Experiment gives unstrained NiSbY (F-43m) a volume of 20.96 Å³/atom (diffraction). Within DFT (r2SCAN), half-Heusler NiSbY (ε_biax = -1.6% in the (001) plane) is found to have a V/N of 21 Å³ per atom.
Within DFT (PBEsol), CrMoO₃ (space group No. 167) (remark: doubtful) is found to have a V/N of 11 Å³ per atom.
Within GFN1-xTB (tight binding), CGe₃Si₂ (space group No. 156) (ε_biax = -1% in the (101̄0) plane) is found to have a V/N of 20 Å³ per atom.
In experiments on unstrained C34H16 (P21/c), the volume is 9.23 Å³/atom (100 K, diffraction). Within HSE06+D3, C34H16 (space group P21/c) (-2.25% biaxial strain in the (001) plane) is found to have a V/N of 9 Å³ per atom.
Cl₃Ge (space group No. 148) (P = 2 GPa) was studied in rev-vdW-DF2, where its V/N equals 26 Å³ per atom.
AgAl₈IrNi₂Rh₄ (space group No. 44) was studied in SOGGA, where its V/N equals 13 Å³ per atom.
Within DFT (PBEsol), Ba₂PbSe₄ (space group No. 139) is found to have a V/N of 33 Å³ per atom.
Within DFT (PBEsol), Y2O2Te (space group I4/mmm) is found to have a V/N of 19 Å³ per atom.
FeMnZn₄ (space group No. 71) was studied in DFT (PBEsol), where its V/N equals 13 Å³ per atom.
CaYSe2 (space group R-3m) was studied in MS0, where its V/N equals 25 Å³ per atom.
Within DFT (r2SCAN), Co₃CuPt₄ (space group No. 123) is found to have a V/N of 13 Å³ per atom.
In experiments on S (Fddd) at ambient pressure, the volume is 25.76 Å³/atom (298 K, diffraction). S (space group Pm-3m) (at 1.5 GPa) was studied in DFT (r2SCAN), where its V/N equals 17 Å³ per atom.
Experiment gives unstrained GaHSiSr (P3m1) a volume of 19.00 Å³/atom (diffraction). GaHSiSr (space group No. 156) (ε_biax = -2.4% in the (101̄0) plane) was studied in PET-MAD-S 1.6+D3(BJ) (machine-learned potential), where its V/N equals 18 Å³ per atom.
Within DFT (PBEsol), Hg₂Mg₃Te₅ (space group No. 160) is found to have a V/N of 34 Å³ per atom.
GaHf₂Mn₃ (space group No. 166) was studied in r²SCAN-L, where its V/N equals 14 Å³ per atom.
AgCu₂Ru (space group No. 10) (ε_biax = +2.4% in the (001) plane) was studied in PET-OMat-S (machine-learned potential), where its V/N equals 14 Å³ per atom.
AsCdPSn (space group No. 5) (ordered C2 structure with 67% unlike-atom pairs) was studied in DFT (PBEsol), where its V/N equals 26 Å³ per atom.
BiSTl (space group No. 12) was studied in rev-vdW-DF2, where its V/N equals 28 Å³ per atom.
AsCdP (space group No. 160) was studied in PET-OMAD-S (machine-learned potential), where its V/N equals 20 Å³ per atom.
CuAs2O6 (space group P-1) (-0.8% uniaxial strain along [010]) was studied in rev-vdW-DF2, where its V/N equals 14 Å³ per atom.
AlLuSi₂ (space group No. 164) was studied in DFT (r2SCAN), where its V/N equals 19 Å³ per atom.
NiSi₂Ta (space group No. 63) was studied in MS-B86bl (remark: doubtful: it relaxed to a cell whose proportions differ from the given one's by over 8%), where its V/N equals 14 Å³ per atom.
Within MACE-MPA-0 (machine-learned potential), Cu₄NbRu₂Ta (space group No. 25) is found to have a V/N of 14 Å³ per atom.
In the lab, unstrained CuAlO2 (R-3m) shows a volume of 10.04 Å³/atom (diffraction). delafossite CuAlO2 (space group R-3m) (+1% uniaxial strain along [0001]) was studied in rigid-ion Morse (force field), where its V/N equals 10 Å³ per atom.
MgNi2Si2 (space group Cmcm) was studied in DFT (r2SCAN), where its V/N equals 14 Å³ per atom.
Li₂MgS₄Sn (space group No. 7) was studied in r²SCAN+rVV10, where its V/N equals 22 Å³ per atom.
Within hybrid DFT (HSE06), MoPt₃ (space group No. 194) is found to have a V/N of 15 Å³ per atom.
PtRu₇ (space group No. 42) (+2% uniaxial deformation along [010]) was studied in DFT (r2SCAN), where its V/N equals 14 Å³ per atom.
Within PET-OMat-S (machine-learned potential), C₅Nb₂Ta₃ (space group No. 71) (ε_biax = +2.25% in the (010) plane) is found to have a V/N of 12 Å³ per atom.
CdPb₂S₆Sn₃ (space group No. 12) was studied in DFT (PBEsol), where its V/N equals 24 Å³ per atom.
Within PET-OMat-S (machine-learned potential), Ag2PbGeO4 (space group P-6m2) is found to have a V/N of 17 Å³ per atom.
Cd₇Ir₃ (space group No. 229) (ε_biax = -0.5% in the (111) plane) was studied in CHGNet 0.3.0 (machine-learned potential), where its V/N equals 21 Å³ per atom.